First-principles data

monoclinic LiScSi2O6 in C2/c by r2SCAN+D3(BJ) → average volume per atom 11 Å³/atom [observed: volume 11.01 Å³/atom (diffraction)]
(010) monoclinic In6Ga2Bi surface in C2/m, 4.7 Å thick film by LDA (remark: doubtful) → electronic DOS in a window of about ±0.2 eV centered on the Fermi energy 0.365 states/eV per atom